Computed values

* MnO (Cm, monoclinic), P = 4 GPa: r2SCAN volume 12.4 Å³/atom [experimental value: MnO (Fm-3m) at ambient pressure: volume = 11.02 Å³/atom (diffraction)]